Measurements on CaGeO3 (P-1) find a formation enthalpy of -1280 kJ/mol (298 K, thermochemical tables). wollastonite-type CaGeO3 was studied in DFT (LDA) (remark: doubtful: it includes the strain energy of another functional's geometry), where its formation enthalpy equals -2.68 eV per atom.